Simulation summary

The (101̄4) facet of rhombohedral Pb₄SnSe₅ (space group R3̄m) was studied in r²SCAN+rVV10, where its surface energy equals 0.43 J/m2. ilmenite-type CuVO₃ (space group R3̄) was studied in r2SCAN, where its electronic permittivity equals 18.10. Within ab initio molecular dynamics (r²SCAN, at a learned potential's melting point), tetragonal Zr₄MoZn₃ (space group P4/mmm) is found to have a volume of the crystal at the calculated melting point, by ab initio dynamics of 19.49 Å³ per atom. monoclinic ZrNi₃P₂ (space group C2/m) was studied in r2SCAN, where its bulk modulus equals 202 GPa. Within G0W0 from r²SCAN+U with spin-orbit coupling, rhombohedral Mg₃NiO₄ (space group R3̄m) (start: r²SCAN+U) is found to have a band gap by G0W0 from r2SCAN+U with spin-orbit coupling of 5.96 eV and a splitting of the conduction edge between the spins by G0W0 from r2SCAN+U with spin-orbit coupling of 0.17 eV. As measured, NaPt2 (Fd-3m) has a volume of 17.45 Å³/atom (diffraction). C15 NaPt2 (space group Fd-3m) was studied in r2SCAN, where its volume equals 17.6 Å³/atom. Within r2SCAN, tetragonal TmMn₄Si₂ (space group P4₂/mnm) (remark: 4f moments left out) is found to have a largest atomic moment of 3.33 μB, a magnetisation of 0.00 T, a size of the spin polarisation at Fermi level of 0.00 % and a lead of parallel spins over the best other order of -219 meV per magnetic atom. monoclinic dilead trioxide (space group P2₁/c) was studied in an optimally tuned hybrid (PBE-based, with a spin-orbit correction), where its calculated excess of the least direct gap over the band gap, by the optimally tuned hybrid equals 0.15 eV.